A (11-20)-oriented surface of Al2SbP [R3m, #160] (6.2 Å film) was studied in DFT-PBE, where its workfunction equals 4.94 eV. A (010)-oriented surface of hafnium titanium silicide HfTiSi2 [P21/m, #11] (5.5 Å film) was studied in DFT-PBEsol, where its workfunction equals 4.01 eV. An ultrathin sheet of tin niobium vanadium sulfide SnNbVS6 [Cm, #8] (1 layer) was studied in DFT-PBE, where its workfunction equals 5.94 eV. Within DFT-PBE, a (11-20) film of WC (about 9 Å thick) is found to have a workfunction of 4.55 eV. A (0001)-oriented surface of hexagonal niobium disilicide (10.9 Å film) was studied in revPBE, where its workfunction equals 3.93 eV. As measured, NbSi2 (P6222) has a work function of 4.34 eV. A (001)-oriented surface of bct tin [I4/mmm, #139] (10.5 Å film) was studied in DFT-PBE, where its workfunction equals 4.04 eV. Measurements on Sn (phase not stated) find a work function of 4.4 eV (value at 0 K). A (110) slab of TiSi (titanium monosilicide) (about 7 Å thick, with B for the outermost Si) was studied in DFT-PBE, where its workfunction equals 4.18 eV. A (11-20)-oriented surface of AgCuAl2 intermetallic [P-6m2, #187] (4.3 Å film) was studied in r2SCAN+SOC, where its workfunction equals 4.40 eV. Within DFT-r2SCAN, an ultrathin sheet of KYF2I2 [R3m, #160] (3 layers) (remark: doubtful) is found to have a workfunction of 6.73 eV. Within DFT-PBE, a (100)-oriented surface of Ba4Sr intermetallic [I4/m, #87] (10.8 Å film) is found to have a workfunction of 0.70 eV. The (100) surface of NbMo5 [P2/m] (5.5 Å film) was studied in DFT-r2SCAN, where its workfunction equals 3.92 eV. The (10-11) surface of GeSb2Te4 [R-3m] (3.7 Å film) was studied in DFT-PBE, where its workfunction equals 4.56 eV. The (10-10) surface of TaMoN2 [P-3m1] (7.5 Å film) was studied in PBE+rVV10L, where its workfunction equals 4.47 eV. Within DFT-r2SCAN, an ultrathin sheet of hafnium zirconium tin selenide HfZrSn2Se8 is found to have a workfunction of 6.20 eV. Within WC, a (100)-oriented surface of orthorhombic palladium monosilicide (13.9 Å film) is found to have a workfunction of 4.86 eV. Within DFT-PBE, a (10-10)-oriented surface of hafnium titanium nitride HfTi2N3 [P-3m1, #164] (8.0 Å film) is found to have a workfunction of 4.06 eV. Within DFT-PBE, a (100)-oriented surface of MgZn intermetallic [Pmmn, #59] (4.7 Å film) is found to have a workfunction of 3.69 eV. A (110)-oriented surface of B2 CoTi (8.4 Å film) was studied in DFT-r2SCAN (remark: doubtful), where its workfunction equals 4.13 eV. Within rev-vdW-DF2, a (11-20)-oriented surface of PtSeTe [P3m1, #156] (5.9 Å film) is found to have a workfunction of 5.19 eV. Within DFT-PBEsol, the (10-10) surface of dhcp Pd [P63/mmc] (7.1 Å film) is found to have a workfunction of 5.36 eV. In experiments on Pd (Fm-3m), the work function is 5.22 eV (polycrystal, photoelectric effect). An ultrathin sheet of Ge2C3 [R3m, #160] (1 layer) was studied in rev-vdW-DF2 (remark: doubtful), where its workfunction equals 4.57 eV. Within DFT-PBE, a (11-20)-oriented surface of TaNbCN [R3m, #160] (6.3 Å film) is found to have a workfunction of 3.94 eV. Within DFT (LDA), a (11-20)-oriented surface of Si2CGe [R3m, #160] (5.0 Å film) is found to have a workfunction of 4.94 eV. Within MS2, a (0001)-oriented surface of 4H hexagonal silver (16.5 Å film) is found to have a workfunction of 4.51 eV. When Ag (Fm-3m) is measured, the work function is 4.52 eV. Within DFT-PBEsol, a (110)-oriented surface of NbCo2Al intermetallic [P4/mmm, #123] (3.9 Å film) is found to have a workfunction of 4.22 eV. Within DFT-PBE, a (010)-oriented surface of hafnium titanium silicide HfTiSi4 [Amm2, #38] (7.2 Å film) is found to have a workfunction of 4.53 eV. A (100)-oriented surface of zirconium titanium nitride ZrTi5N6 [C2/m, #12] (6.4 Å film) was studied in DFT-PBEsol, where its workfunction equals 3.08 eV. Within DFT-r2SCAN, a (0001)-oriented surface of Mo2As2O [R-3m, #166] (6.3 Å film) is found to have a workfunction of 4.86 eV. Within DFT (LDA), an ultrathin sheet of Td-tungsten ditelluride (1 layer) is found to have a workfunction of 4.61 eV. In the lab, WTe2 (Pmn21) shows a work function of 4.9 eV ((001) face, laser ARPES). An ultrathin sheet of TiSnS2Se2 [P2/m, #10] (1 layer) was studied in DFT (LDA), where its workfunction equals 6.12 eV. A (001)-oriented surface of S (sulfur) [Cmmm, #65] (15.5 Å film) was studied in DFT-PBE, where its workfunction equals 5.86 eV. As measured, S (Fddd) has a work function of 5.4 eV. An ultrathin sheet of Ta3Te2S4 was studied in DFT-PBE, where its workfunction equals 4.59 eV.